{"compound": "monoclinic Sn3S2Se4", "space_group": "C2/m", "method": "LDA", "calculated VBM–CBM gap [eV]": 0.49}
{"compound": "GdRu3Si2", "space_group": "P6/mmm", "method": "GGA-PBEsol", "calculated VBM–CBM gap [eV]": 0.00}
{"compound": "orthorhombic CrFePtPd", "space_group": "Pmm2", "system": "constrained to the CrFePtNi lattice", "method": "LDA", "calculated VBM–CBM gap [eV]": 0.00}
{"compound": "tetragonal SnSi3", "space_group": "P-4m2", "method": "GGA-PBE", "calculated VBM–CBM gap [eV]": 0.20}
{"compound": "tetragonal InVO4", "space_group": "I4_1/a", "system": "constrained to the YVO4 lattice", "method": "PBEsol+U", "calculated VBM–CBM gap [eV]": 1.68}
{"compound": "trigonal Sr2TiMoTe6", "space_group": "P-3m1", "method": "RPBE", "calculated VBM–CBM gap [eV]": 0.00}
{"compound": "trigonal Al3SbAs2", "space_group": "P3m1", "method": "HSE06@PBE", "calculated VBM–CBM gap [eV]": 1.33}
{"compound": "tetragonal Pb2TiZrO6", "space_group": "P4/mmm", "method": "LDA+U", "calculated VBM–CBM gap [eV]": 2.17}
{"compound": "trigonal AuBNCl", "space_group": "P3m1", "method": "AM05", "calculated VBM–CBM gap [eV]": 0.00}
{"compound": "orthorhombic W3MoGeSi7", "space_group": "Pmm2", "method": "r²SCAN", "calculated VBM–CBM gap [eV]": 0.00}
{"compound": "monoclinic PbWO5", "space_group": "Pm", "system": "constrained to the HfWO5 lattice", "method": "PBE0", "calculated VBM–CBM gap [eV]": 3.45}
{"compound": "Sr2GaVO6", "space_group": "P4/mmm", "method": "PW91", "calculated VBM–CBM gap [eV]": 0.00}
{"compound": "LaHfNO2", "space_group": "Pmma", "lab value": "LaHfNO2 (Pnma): band gap = 3.35 eV", "method": "HSE06@PBE", "calculated VBM–CBM gap [eV]": 2.50}
{"compound": "HfZrTi2O8", "space_group": "I-4", "method": "mBJ", "calculated VBM–CBM gap [eV]": 4.11}
{"compound": "trigonal CsMgBiH6", "space_group": "P3m1", "method": "HSE06@PBE", "calculated VBM–CBM gap [eV]": 3.72}
{"compound": "cubic CdGa2S4", "space_group": "Fd-3m", "system": "+1.2% uniaxial deformation along [001]", "lab value": "unstrained CdGa2S4 (I-4): band gap = 3.44 eV (single crystal, photoelectric measurements)", "method": "HSE06@PBE", "calculated VBM–CBM gap [eV]": 2.32}
{"compound": "monoclinic HfZrS4", "space_group": "C2/m", "method": "HSE06@PBE", "calculated VBM–CBM gap [eV]": 1.66}
{"compound": "rhombohedral ScAgS2", "space_group": "R3m", "method": "HSE", "calculated VBM–CBM gap [eV]": 2.11}
{"compound": "trigonal InGa3P4", "space_group": "P3m1", "method": "HSE06@PBE", "calculated VBM–CBM gap [eV]": 1.64}
{"compound": "BaCaHfZrO6", "space_group": "F-43m", "method": "HSE06@PBE", "calculated VBM–CBM gap [eV]": 5.28}
{"compound": "orthorhombic SiGeO4", "space_group": "Cmmm", "method": "HSE03", "calculated VBM–CBM gap [eV]": 4.82}
{"compound": "tetragonal SnSiGe2", "space_group": "I-42d", "system": "ε_biax = -3% in the (001) plane", "method": "BLYP", "calculated VBM–CBM gap [eV]": 0.00}
{"compound": "monoclinic CdHg2Se3", "space_group": "Cm", "method": "HSE", "calculated VBM–CBM gap [eV]": 0.38}
{"compound": "monoclinic MnCoB8", "space_group": "P2/m", "system": "(001)-plane biaxial strain: +3%, cell clamped out of plane", "method": "vdW-DF-cx", "calculated VBM–CBM gap [eV]": 0.00}